Simulation summary

When orthorhombic K₄Mg₂SnSi (space group No. 38) is calculated with PBEsol, the bulk modulus B0 is 15 GPa.
As measured, InAs (F-43m) has a bulk modulus of 58 GPa. When InAs (space group P63/mmc) is calculated with r²SCAN, the bulk modulus B0 is 70 GPa.
When rhombohedral Pb₃ZnSe₄ (space group No. 166) is calculated with PET-OMAD-S (machine-learned potential), the bulk modulus B0 is 53 GPa.
We ran BLYP on orthorhombic BaHg₂ (space group No. 74) (remark: doubtful: it relaxed to a cell whose proportions differ from the given one's by over 8%) and found that its bulk modulus B0 is 43 GPa.
We ran PET-OMat-S (machine-learned potential) on trigonal SnPb₂STe₂ (space group No. 164) and found that its bulk modulus B0 is 42 GPa.
We ran r²SCAN on tetragonal KLaTi₂O₆ (space group No. 123) and found that its bulk modulus B0 is 193 GPa.
Experimentally, HgS (phase not stated) has a bulk modulus of 68.6 GPa. We ran vdW-DF3-opt1 on rock-salt HgS and found that its bulk modulus B0 is 79 GPa.
We ran PET-MAD-S 1.6 (machine-learned potential) on La6Bi3PS2 (space group C2/m) and found that its bulk modulus B0 is 54 GPa.
When tetragonal MnPd₈ (space group No. 139) is calculated with PBEsol, the bulk modulus B0 is 192 GPa.
We ran HSE06 on tetragonal Ta₂WMo₅ (space group No. 139) and found that its bulk modulus B0 is 275 GPa.
When CuC4N6 (space group P42/mnm) (on the lattice of MnC4N6) is calculated with r²SCAN, the bulk modulus B0 is 17 GPa.
We ran LDA on cubic Ca₃MgO (space group No. 221) and found that its bulk modulus B0 is 49 GPa.
We ran r²SCAN on NbZr2C2 (space group Immm) and found that its bulk modulus B0 is 183 GPa.
When BaGa (space group P-1) is calculated with r²SCAN, the bulk modulus B0 is 25 GPa.
When tetragonal LaPt₂Zn₂ (space group No. 139) is calculated with MACE-MPA-0 (machine-learned potential), the bulk modulus B0 is 93 GPa.
We ran PBEsol on FeV2InN (space group P4/mmm) and found that its bulk modulus B0 is 206 GPa.
We ran GFN1-xTB (tight binding) on B4P3As (space group Amm2) (on the lattice of B4P3Sb) and found that its bulk modulus B0 is 118 GPa.
We ran PBEsol on RhAgCu2 (space group Pmm2) and found that its bulk modulus B0 is 177 GPa.
We ran PBEsol on Ir4Cd3Si (space group I4/mmm) and found that its bulk modulus B0 is 207 GPa.
When trigonal GaGeS₃ (space group No. 162) is calculated with rev-vdW-DF2, the bulk modulus B0 is 37 GPa.
We ran PET-OMat-S (machine-learned potential) on rhombohedral CaSn₄Se₅ (space group No. 166) and found that its bulk modulus B0 is 46 GPa.
When Ca2Zn4AlGa3 (space group C222) is calculated with r²SCAN, the bulk modulus B0 is 66 GPa.
We ran MACE-MPA-0 (machine-learned potential) on rhombohedral Nb₂Os₃Co (space group No. 166) and found that its bulk modulus B0 is 290 GPa.
In experiments on MnS (Fm-3m), the bulk modulus is 81 GPa (298 K, isothermal). When hexagonal MnS (space group No. 194) is calculated with PBEsol (remark: not the ground state), the bulk modulus B0 is 151 GPa.